Relaxed structures from a DFT study of Ir on Zn's site in ZnSe (F-43m)

They can include metastable forms and reference structures, such as a clean host or a free molecule. Learned potentials proposed many of the starting structures, and made any amorphous part.

A periodic cell (IrSe27Zn26, charge +3), relaxed in DD-RSH-CAM:
54
Lattice="-8.4998 0 8.4998 0 8.4998 8.4998 -8.4998 8.4998 0" pbc="T T T"
Zn -2.912 2.9 0.112
Zn -5.597 5.592 0.089
Zn -5.675 2.852 2.83
Zn -2.858 5.666 2.841
Zn -2.927 0.114 2.906
Zn -0.124 2.898 2.89
Zn -8.416 5.593 2.902
Zn -5.61 8.409 2.889
Se -4.259 4.241 4.242
Se -7.102 7.09 4.258
Se -9.915 9.897 4.271
Zn -5.593 0.113 5.576
Zn -8.394 2.9 5.592
Zn -0.106 5.592 5.58
Zn -5.663 5.666 5.64
Zn -2.904 8.407 5.598
Zn -2.845 2.85 5.653
Zn -11.316 5.672 5.684
Zn -8.507 8.493 5.699
Zn -5.695 11.299 5.678
Se -7.099 4.276 7.081
Se -9.925 7.075 7.075
Se -4.282 7.09 7.083
Se -12.726 9.898 7.085
Se -7.098 9.907 7.079
Se -9.911 12.727 7.089
Zn -5.609 2.898 8.372
Zn -2.923 5.592 8.389
Zn -8.51 5.706 8.491
Zn -11.3 8.493 8.493
Zn -5.721 8.494 8.489
Zn -8.509 11.294 8.492
Ir -8.502 16.916 8.498
Se -15.685 9.832 9.809
Se -9.919 4.277 9.903
Se -12.737 7.089 9.9
Se -7.093 7.075 9.908
Se -9.921 9.907 9.904
Se -4.293 9.899 9.899
Se -12.763 12.727 9.928
Se -7.106 12.73 9.895
Se -9.894 15.627 9.868
Zn -5.702 5.672 11.298
Zn -8.512 8.494 11.282
Zn -11.322 11.299 11.306
Se -9.915 7.09 12.723
Se -12.756 9.93 12.744
Se -7.103 9.898 12.712
Se -15.571 12.727 12.737
Se -9.947 12.728 12.747
Se -12.759 15.541 12.742
Se -12.753 12.727 15.554
Se -15.626 15.626 15.612
Se -9.822 9.823 15.685

A periodic cell (IrSe27Zn26, charge +2, net moment 1 μB), relaxed in DD-RSH-CAM:
54
Lattice="-8.4998 0 8.4998 0 8.4998 8.4998 -8.4998 8.4998 0" pbc="T T T"
Zn -5.642 5.65 0.06
Zn -2.832 5.616 2.817
Zn -2.885 0.093 2.868
Zn -0.053 2.846 2.869
Zn -8.443 5.648 2.862
Zn -5.583 8.394 2.919
Se -4.256 4.23 4.244
Se -7.087 7.065 4.282
Se -9.91 9.901 4.272
Zn -5.634 0.093 5.615
Zn -0.078 5.651 5.623
Zn -2.934 8.404 5.565
Zn -2.839 2.845 5.663
Zn -5.682 5.616 5.67
Zn -11.328 5.676 5.673
Zn -8.503 8.488 5.694
Zn -5.695 11.321 5.677
Se -7.113 4.21 7.094
Se -9.919 7.066 7.082
Se -4.294 7.071 7.072
Se -12.73 9.901 7.09
Se -7.097 9.912 7.081
Se -9.913 12.744 7.087
Zn -5.636 2.844 8.448
Zn -2.875 5.652 8.422
Ir -8.51 0.071 8.492
Zn -8.509 5.669 8.491
Zn -11.308 8.488 8.497
Zn -5.709 8.491 8.487
Zn -8.507 11.316 8.493
Zn -2.888 11.347 8.528
Se -9.853 15.664 9.845
Se -9.906 4.21 9.888
Se -12.72 7.066 9.914
Se -7.098 7.068 9.902
Se -15.562 9.779 9.942
Se -9.92 9.912 9.903
Se -4.285 9.904 9.894
Se -7.101 12.744 9.901
Se -12.75 12.752 9.916
Zn -5.691 5.676 11.309
Zn -8.513 8.491 11.29
Zn -11.324 11.321 11.304
Zn -5.676 11.345 11.323
Se -9.929 7.07 12.705
Se -12.761 9.949 12.739
Se -7.107 9.905 12.714
Se -9.94 12.755 12.73
Se -12.759 15.573 12.742
Se -15.582 12.752 12.751
Zn -8.473 11.35 14.109
Se -9.957 9.794 15.539
Se -12.77 12.754 15.563
Se -15.657 15.665 15.646

A periodic cell (IrSe27Zn26, charge +1, net moment 2 μB), relaxed in DD-RSH-CAM:
54
Lattice="-8.4998 0 8.4998 0 8.4998 8.4998 -8.4998 8.4998 0" pbc="T T T"
Zn -5.649 5.631 0.06
Zn -2.811 0.031 2.815
Zn -5.646 2.805 2.847
Zn -2.848 5.673 2.839
Zn -0.03 2.886 2.857
Zn -8.432 5.625 2.863
Zn -5.654 8.502 2.852
Se -9.9 9.906 4.244
Se -4.249 4.237 4.251
Se -7.074 7.087 4.254
Zn -8.474 2.882 5.646
Zn -0.07 5.626 5.636
Zn -5.689 0.031 5.683
Zn -2.854 2.805 5.652
Zn -11.328 5.692 5.673
Zn -5.653 5.672 5.66
Zn -8.493 8.499 5.675
Zn -5.67 11.332 5.673
Se -7.083 4.272 7.084
Se -9.916 7.092 7.085
Se -4.243 7.09 7.077
Se -12.765 9.903 7.102
Se -7.078 9.911 7.081
Se -9.926 12.699 7.074
Zn -2.85 5.634 8.437
Zn -11.343 2.875 8.519
Zn -5.654 2.878 8.478
Zn -8.5 5.692 8.5
Ir -16.991 8.502 8.506
Zn -11.329 8.499 8.507
Zn -5.671 8.5 8.493
Zn -8.5 11.309 8.5
Se -9.917 4.272 9.916
Se -12.756 7.09 9.922
Se -7.082 7.092 9.915
Se -15.593 9.93 9.924
Se -9.921 9.911 9.92
Se -4.234 9.904 9.898
Se -7.073 12.699 9.926
Se -12.741 12.766 9.927
Se -9.832 15.542 9.851
Zn -5.671 5.692 11.326
Zn -8.507 8.5 11.325
Zn -11.328 11.332 11.327
Se -9.925 7.088 12.746
Se -9.93 12.765 12.744
Se -12.747 9.934 12.752
Se -7.099 9.906 12.756
Se -15.567 12.765 12.758
Se -12.748 15.605 12.75
Zn -11.341 8.503 14.152
Se -9.899 9.924 15.585
Se -12.755 12.764 15.573
Se -15.665 15.539 15.648

A periodic cell (IrSe27Zn26, net moment 3 μB), relaxed in DD-RSH-CAM:
54
Lattice="-8.4998 0 8.4998 0 8.4998 8.4998 -8.4998 8.4998 0" pbc="T T T"
Zn -5.657 5.663 0.006
Zn -2.837 0.011 2.837
Zn -5.666 2.838 2.833
Zn -8.494 5.663 2.843
Se -4.249 4.25 4.251
Se -7.082 7.083 4.252
Se -9.915 9.916 4.251
Zn -5.662 0.011 5.662
Zn -8.497 2.839 5.667
Zn -2.834 2.839 5.666
Zn -11.331 5.672 5.668
Zn -5.667 5.672 5.667
Zn -0.006 5.664 5.658
Zn -8.5 8.506 5.667
Se -7.082 4.25 7.084
Se -9.915 7.084 7.085
Se -4.25 7.084 7.084
Se -12.749 9.916 7.084
Se -7.083 9.916 7.084
Se -9.916 12.749 7.084
Zn -11.333 2.839 8.503
Zn -5.666 2.84 8.496
Zn -8.5 5.671 8.5
Zn -2.841 5.665 8.494
Zn -11.333 8.506 8.499
Zn -5.667 8.506 8.5
Zn -8.5 11.338 8.499
Ir -8.497 16.984 8.502
Se -9.915 4.25 9.917
Se -12.747 7.083 9.917
Se -7.083 7.084 9.916
Se -15.571 9.923 9.929
Se -9.915 9.916 9.916
Se -4.249 9.916 9.917
Se -12.751 12.747 9.919
Se -7.082 12.748 9.917
Se -9.931 15.561 9.934
Zn -8.503 2.84 11.334
Zn -11.333 5.672 11.333
Zn -5.669 5.673 11.331
Zn -14.16 8.503 11.339
Zn -8.5 8.506 11.333
Zn -11.332 11.337 11.333
Se -9.916 7.084 12.749
Se -15.58 12.747 12.748
Se -12.748 9.921 12.751
Se -7.083 9.916 12.75
Se -9.918 12.746 12.753
Se -12.749 15.581 12.75
Zn -11.337 8.504 14.162
Zn -14.167 11.337 14.167
Se -9.925 9.922 15.574
Se -12.746 12.746 15.582
Se -15.566 15.561 15.568

A periodic cell (IrSe27Zn26, charge -1, net moment 2 μB), relaxed in DD-RSH-CAM with forces of up to 0.17 eV/Å left:
54
Lattice="-8.4998 0 8.4998 0 8.4998 8.4998 -8.4998 8.4998 0" pbc="T T T"
Zn -2.805 5.611 2.808
Zn -5.605 8.431 2.895
Se -4.248 4.226 4.252
Se -7.083 7.038 4.273
Se -9.916 9.902 4.251
Zn -2.894 8.434 5.605
Zn -5.691 5.611 5.695
Zn -8.494 8.493 5.662
Zn -11.321 11.327 5.679
Se -7.097 4.174 7.102
Se -4.267 7.04 7.087
Se -9.911 7.064 7.088
Se -12.75 9.902 7.084
Se -7.081 9.916 7.084
Se -9.915 12.765 7.085
Ir -8.506 0.377 8.494
Zn -8.499 5.63 8.5
Zn -11.338 8.493 8.505
Zn -5.66 8.494 8.495
Zn -8.499 11.355 8.5
Zn -11.268 14.235 8.542
Zn -14.161 11.29 8.555
Se -9.825 15.697 9.83
Se -9.897 4.174 9.903
Se -12.727 7.038 9.917
Se -7.086 7.065 9.913
Se -9.916 9.916 9.918
Se -4.247 9.903 9.918
Se -12.728 12.776 9.9
Se -7.083 12.764 9.917
Se -15.453 9.875 10.05
Zn -8.505 8.494 11.338
Zn -16.946 11.291 11.341
Zn -5.677 11.328 11.321
Zn -11.335 11.356 11.334
Zn -14.155 14.165 11.344
Zn -8.54 14.234 11.271
Zn -11.291 16.964 11.292
Se -9.913 7.04 12.732
Se -12.75 9.928 12.749
Se -9.901 12.777 12.726
Se -7.08 9.903 12.75
Se -15.598 12.776 12.772
Se -12.749 15.606 12.75
Zn -8.549 11.298 14.155
Zn -14.164 11.356 14.164
Zn -16.958 14.235 14.23
Zn -11.345 14.164 14.154
Zn -14.208 16.964 14.208
Se -10.053 9.893 15.443
Se -12.772 12.777 15.599
Se -15.671 15.697 15.674
Zn -11.341 11.297 16.949
Zn -14.229 14.234 16.96

A periodic cell (IrSe27Zn26, charge -2, net moment 1 μB), relaxed in DD-RSH-CAM:
54
Lattice="-8.4998 0 8.4998 0 8.4998 8.4998 -8.4998 8.4998 0" pbc="T T T"
Zn -5.655 2.824 2.832
Zn -11.25 8.446 2.812
Zn -8.439 11.273 2.948
Zn -5.561 8.364 3.036
Se -4.222 4.228 4.265
Se -7.084 6.994 4.347
Se -9.934 9.894 4.33
Zn -5.607 5.635 5.737
Zn -8.49 8.476 5.711
Zn -2.789 8.476 5.7
Zn -11.329 11.346 5.743
Se -7.13 4.271 7.037
Se -12.77 9.869 7.05
Se -9.932 7.061 7.131
Se -4.194 7.054 7.132
Se -7.064 9.906 7.116
Se -9.909 12.784 7.133
Zn -6.474 2.094 7.931
Zn -8.496 5.631 8.535
Zn -11.383 8.506 8.528
Zn -5.636 8.475 8.518
Zn -8.502 11.344 8.519
Ir -8.235 0.512 8.562
Zn -11.288 14.196 8.707
Se -12.858 12.658 9.736
Se -9.77 15.743 9.829
Se -9.857 4.151 9.95
Se -7.073 7.062 9.94
Se -9.932 9.912 9.93
Se -4.215 9.899 9.934
Se -7.072 12.759 9.934
Se -12.722 7.024 9.962
Se -15.312 9.939 10.318
Zn -11.453 11.404 11.241
Zn -11.267 5.606 11.327
Zn -8.499 8.501 11.345
Zn -14.098 14.049 11.261
Zn -8.542 14.257 11.276
Se -9.967 12.781 12.653
Se -12.73 15.525 12.691
Se -9.888 7.04 12.76
Se -12.671 9.921 12.82
Se -7.067 9.91 12.755
Se -15.561 12.794 12.83
Zn -8.581 11.38 14.094
Zn -14.149 16.898 14.133
Zn -14.135 11.336 14.184
Zn -11.33 14.153 14.163
Zn -16.931 14.241 14.282
Se -9.872 9.889 15.508
Se -12.724 12.746 15.627
Se -15.606 15.715 15.68
Zn -11.26 11.258 16.957
Zn -14.204 14.219 16.971

A periodic cell (IrSe27Zn26, charge -3), relaxed in DD-RSH-CAM:
54
Lattice="-8.4998 0 8.4998 0 8.4998 8.4998 -8.4998 8.4998 0" pbc="T T T"
Zn -2.691 0.018 2.69
Zn -5.718 2.91 2.843
Zn -0.027 2.923 2.943
Zn -5.673 8.533 2.907
Se -4.257 4.301 4.254
Se -7.104 7.062 4.264
Se -9.962 9.957 4.303
Zn -2.848 2.91 5.714
Zn -5.718 5.67 5.715
Zn -8.497 8.516 5.658
Zn -2.911 8.537 5.673
Zn -8.093 2.079 6.274
Se -12.705 9.845 6.995
Se -7.066 4.247 7.094
Se -9.905 7.072 7.085
Se -4.267 7.064 7.103
Se -7.078 9.953 7.076
Se -9.903 12.83 7.089
Zn -6.269 2.066 8.101
Ir -8.221 0.458 8.219
Zn -8.48 5.622 8.481
Zn -11.319 8.518 8.5
Zn -5.662 8.518 8.495
Zn -8.501 11.388 8.498
Zn -2.945 11.42 8.521
Zn -11.284 14.256 8.652
Se -12.776 12.659 9.744
Se -9.705 15.805 9.704
Se -9.944 4.275 9.942
Se -12.771 7.13 9.924
Se -7.085 7.076 9.908
Se -9.915 9.951 9.915
Se -7.093 12.83 9.901
Se -4.302 9.956 9.961
Se -15.654 9.935 10.232
Zn -14.066 14.085 11.198
Zn -11.333 5.733 11.331
Zn -8.502 8.521 11.322
Zn -11.325 11.535 11.33
Zn -8.66 14.252 11.284
Se -12.58 15.493 12.582
Se -6.992 9.845 12.709
Se -12.735 9.992 12.732
Se -9.927 7.131 12.77
Se -9.736 12.649 12.787
Se -15.555 12.861 12.767
Zn -14.014 16.843 14.015
Zn -14.149 11.392 14.143
Zn -11.199 14.078 14.066
Zn -8.437 5.785 14.218
Se -15.531 15.712 15.529
Se -10.227 9.939 15.648
Se -12.772 12.857 15.553
Zn -14.222 14.283 16.933

A periodic cell (IrSe27Zn26, charge +1), relaxed in DD-RSH-CAM:
54
Lattice="-8.4998 0 8.4998 0 8.4998 8.4998 -8.4998 8.4998 0" pbc="T T T"
Zn -5.696 5.733 0.042
Zn -2.83 0.076 2.83
Zn -2.794 5.552 2.797
Zn -8.459 5.734 2.808
Zn -8.456 11.304 2.873
Zn -5.514 8.356 2.988
Se -4.247 4.215 4.253
Se -7.063 7.037 4.319
Se -9.892 9.908 4.278
Zn -2.98 8.368 5.517
Zn -5.671 0.076 5.668
Zn -5.7 5.552 5.709
Zn -11.335 5.692 5.666
Zn -0.044 5.732 5.692
Zn -8.489 8.489 5.697
Zn -11.322 11.337 5.679
Zn -5.688 11.359 5.687
Se -7.122 4.132 7.123
Se -4.309 7.043 7.066
Se -9.904 7.061 7.097
Se -12.725 9.908 7.108
Se -7.085 9.924 7.089
Se -9.906 12.762 7.091
Zn -2.871 11.307 8.45
Ir -8.496 0.339 8.502
Zn -8.499 5.634 8.5
Zn -2.804 5.731 8.455
Zn -11.305 8.488 8.511
Zn -5.692 8.491 8.491
Zn -14.133 11.3 8.546
Zn -8.498 11.341 8.502
Se -9.783 15.768 9.784
Se -9.876 4.132 9.878
Se -12.684 7.038 9.936
Se -7.094 7.063 9.904
Se -9.912 9.924 9.913
Se -4.271 9.912 9.893
Se -12.719 12.799 9.91
Se -7.089 12.765 9.912
Se -15.428 9.736 10.078
Zn -5.667 5.692 11.332
Zn -8.509 8.491 11.304
Zn -5.674 11.341 11.323
Zn -11.313 11.359 11.31
Se -9.933 7.043 12.686
Se -7.105 9.913 12.724
Se -12.751 9.983 12.749
Se -9.917 12.802 12.714
Se -12.75 15.62 12.749
Se -15.586 12.8 12.782
Zn -8.546 11.311 14.122
Se -10.068 9.753 15.424
Se -12.784 12.802 15.585
Se -15.716 15.768 15.715
